formula	space group	case	lab value	functional	result
zinc(II) sulfide	P3m1	at a pressure of 6 GPa	ZnS (P63mc) at ambient pressure: volume 19.81 Å³/atom (diffraction)	r²SCAN+D3(BJ)-ATM	atomic volume 18.1 Å³ per atom
Hf3NbO8	Cmmm	-	-	r²SCAN+SOC	theoretical energy band gap 0.00 eV
Cs2NpI6	Fm-3m	-	-	DFT-PBEsol	enthalpy of formation -1.32 eV atom⁻¹
Sr2BiSbO4BrCl	Pm	-	-	WC	harmonic average of the effective mass of holes over crystal directions 1.524 m_e